First-principles data

formula  symmetry  functional  remark  result  experimental value
K3Ag2CrTe3  No. 129  DFT-r2SCAN  -  maximum local magnetic moment 4.07 μ_B; saturation magnetisation μ_0M_s 0.00 T; energy change from FM to the most stable non-FM ordering -273 meV per magnetic atom  -
Mn2CoSn  No. 216  DFT-r2SCAN  -  maximum local magnetic moment 3.63 μ_B; saturation magnetisation μ_0M_s 0.00 T; absolute value of the spin polarization at E_F 0.0 %; energy change from FM to the most stable non-FM ordering -22 meV per magnetic atom  saturation moment per atom = 0.745 μB (polycrystal, 5 K, SQUID)
Cr2O4(IO3)  No. 1  r2SCAN+rVV10  -  maximum local magnetic moment 2.23 μ_B; saturation magnetisation μ_0M_s 0.00 T; energy change from FM to the most stable non-FM ordering -8.6 meV per magnetic atom  -
ZrTiSi  P4/nmm  DFT-r2SCAN  the magnetic order is undecided  maximum local magnetic moment 0.63 μ_B; saturation magnetisation μ_0M_s 0.16 T; absolute value of the spin polarization at E_F 6 %; energy change from FM to the most stable non-FM ordering -0.6 meV per magnetic atom  -
LiEu2MgH6  No. 123  DFT-r2SCAN  -  maximum local magnetic moment 6.85 μ_B; saturation magnetisation μ_0M_s 1.55 T; absolute value of the spin polarization at E_F 78 %; energy change from FM to the most stable non-FM ordering 45 meV per magnetic atom  -
LiMn2N2  No. 166  DFT-r2SCAN  -  maximum local magnetic moment 2.30 μ_B; saturation magnetisation μ_0M_s 1.21 T; absolute value of the spin polarization at E_F 4 %  -
BaEu2Au2Sb2  Immm  DFT-PBE  -  maximum local magnetic moment 6.77 μ_B; saturation magnetisation μ_0M_s 0.75 T; absolute value of the spin polarization at E_F 84 %; energy change from FM to the most stable non-FM ordering 4 meV per magnetic atom  -
FeIr4Al3  No. 141  DFT-r2SCAN  -  maximum local magnetic moment 3.43 μ_B; saturation magnetisation μ_0M_s 0.50 T; absolute value of the spin polarization at E_F 66 %; energy change from FM to the most stable non-FM ordering 18 meV per magnetic atom  -
NaCaFe4P4  No. 65  r2SCAN+rVV10  -  maximum local magnetic moment 1.55 μ_B; saturation magnetisation μ_0M_s 0.00 T; absolute value of the spin polarization at E_F 0.0 %; energy change from FM to the most stable non-FM ordering -44.6 meV per magnetic atom  -
CsMn4SbP2  P4mm  r2SCAN+rVV10  -  maximum local magnetic moment 3.82 μ_B; saturation magnetisation μ_0M_s 0.00 T; absolute value of the spin polarization at E_F 0.0 %; energy change from FM to the most stable non-FM ordering -295 meV per magnetic atom  -
Mn3VO6  No. 146  r2SCAN+U  -  maximum local magnetic moment 4.10 μ_B; saturation magnetisation μ_0M_s 0.45 T; energy change from FM to the most stable non-FM ordering -5.5 meV per magnetic atom  -
FeZrCl6  No. 163  DFT-PBE  -  maximum local magnetic moment 3.46 μ_B; saturation magnetisation μ_0M_s 0.00 T; energy change from FM to the most stable non-FM ordering -14 meV per magnetic atom  -
EuIn2  No. 194  DFT-r2SCAN  -  maximum local magnetic moment 6.90 μ_B; saturation magnetisation μ_0M_s 0.97 T; absolute value of the spin polarization at E_F 58 %; energy change from FM to the most stable non-FM ordering 5 meV per magnetic atom  -
quadruple perovskite CaCu3Mn4O12  Im-3  DFT-r2SCAN  -  maximum local magnetic moment 2.42 μ_B; saturation magnetisation μ_0M_s 0.57 T  -
LiMg24Zr4  No. 217  DFT-r2SCAN  -  maximum local magnetic moment 0.73 μ_B; saturation magnetisation μ_0M_s 0.00 T; absolute value of the spin polarization at E_F 0.0 %; energy change from FM to the most stable non-FM ordering -31 meV per magnetic atom  -
GdNb3Mo2H4  No. 123  DFT-r2SCAN  -  maximum local magnetic moment 6.87 μ_B; saturation magnetisation μ_0M_s 0.67 T; absolute value of the spin polarization at E_F 5 %; energy change from FM to the most stable non-FM ordering 0.0 meV per magnetic atom  -
MnMo2O4  No. 166  r2SCAN+U  the magnetic order is undecided  maximum local magnetic moment 4.06 μ_B; saturation magnetisation μ_0M_s 0.27 T; energy change from FM to the most stable non-FM ordering -135.3 meV per magnetic atom  -
GeRuO4  I41md  DFT-HSE06  -  maximum local magnetic moment 1.10 μ_B; saturation magnetisation μ_0M_s 0.00 T; energy change from FM to the most stable non-FM ordering -123 meV per magnetic atom  -
W4CrGaB2  No. 140  DFT-r2SCAN  -  maximum local magnetic moment 1.33 μ_B; saturation magnetisation μ_0M_s 0.00 T; absolute value of the spin polarization at E_F 0.0 %; energy change from FM to the most stable non-FM ordering -27 meV per magnetic atom  -
CoTi3S6  No. 163  DFT-r2SCAN  the magnetic order is undecided  maximum local magnetic moment 1.77 μ_B; saturation magnetisation μ_0M_s 0.00 T; absolute value of the spin polarization at E_F 0.0 %; energy change from FM to the most stable non-FM ordering -2 meV per magnetic atom  CoTi3S6 (phase not stated): saturation moment per atom = 0.05 μB (saturation moment, per intercalated metal atom)
Sr2LaFe3O9  No. 164  DFT-r2SCAN  -  maximum local magnetic moment 3.53 μ_B; saturation magnetisation μ_0M_s 0.00 T; energy change from FM to the most stable non-FM ordering -38 meV per magnetic atom  Sr2LaFe3O9 (P-3c1): ordered moment = 2.53 μB (for Fe, 5 K, neutron powder diffraction)
ScCo2Sn  Fm-3m  DFT-r2SCAN  -  maximum local magnetic moment 1.31 μ_B; saturation magnetisation μ_0M_s 0.00 T; absolute value of the spin polarization at E_F 0.0 %; energy change from FM to the most stable non-FM ordering -57 meV per magnetic atom  ordered moment = 0.55 μB (for Co, magnetization at 5 K), saturation moment per atom = 0.255 μB (at 4.2 or 5 K)
doubly ordered perovskite NaYNiWO6  -  r2SCAN+U  -  maximum local magnetic moment 1.70 μ_B; saturation magnetisation μ_0M_s 0.00 T; energy change from FM to the most stable non-FM ordering -4 meV per magnetic atom  -
Ti5Be2B4  No. 115  DFT-r2SCAN  the magnetic order is undecided  maximum local magnetic moment 0.33 μ_B; saturation magnetisation μ_0M_s 0.03 T; absolute value of the spin polarization at E_F 5 %; energy change from FM to the most stable non-FM ordering 0.0 meV per magnetic atom  -
Ni4Rh5H3  No. 71  DFT-r2SCAN  -  maximum local magnetic moment 0.89 μ_B; saturation magnetisation μ_0M_s 0.73 T; absolute value of the spin polarization at E_F 50 %; energy change from FM to the most stable non-FM ordering 47 meV per magnetic atom  -
EuHfIr2Pt4  I4/mmm  DFT-r2SCAN  -  maximum local magnetic moment 6.28 μ_B; saturation magnetisation μ_0M_s 0.00 T; absolute value of the spin polarization at E_F 0.0 %; energy change from FM to the most stable non-FM ordering 0.0 meV per magnetic atom  -
Ba3VO5  No. 140  r2SCAN+U  the magnetic order is undecided  maximum local magnetic moment 0.71 μ_B; saturation magnetisation μ_0M_s 0.00 T; energy change from FM to the most stable non-FM ordering 0.0 meV per magnetic atom  -
Eu4B2O9  No. 2  DFT-r2SCAN  the magnetic order is undecided  maximum local magnetic moment 5.94 μ_B; saturation magnetisation μ_0M_s 1.40 T; energy change from FM to the most stable non-FM ordering 0.0 meV per magnetic atom  -
La2NiFeO6  No. 12  PBE+U  -  maximum local magnetic moment 3.33 μ_B; saturation magnetisation μ_0M_s 0.00 T; energy change from FM to the most stable non-FM ordering -26 meV per magnetic atom  -
ScFe6Sn6  No. 191  DFT-PBE  -  maximum local magnetic moment 2.29 μ_B; saturation magnetisation μ_0M_s 0.00 T; absolute value of the spin polarization at E_F 0.0 %; energy change from FM to the most stable non-FM ordering -23 meV per magnetic atom  -
Zr2Fe3Pt  No. 166  DFT-PBE  -  maximum local magnetic moment 1.89 μ_B; saturation magnetisation μ_0M_s 0.00 T; absolute value of the spin polarization at E_F 0.0 %; energy change from FM to the most stable non-FM ordering -34 meV per magnetic atom  -
MnCoB  Pbam  DFT-r2SCAN  -  maximum local magnetic moment 2.98 μ_B; saturation magnetisation μ_0M_s 1.67 T; absolute value of the spin polarization at E_F 40 %; energy change from FM to the most stable non-FM ordering 49 meV per magnetic atom  -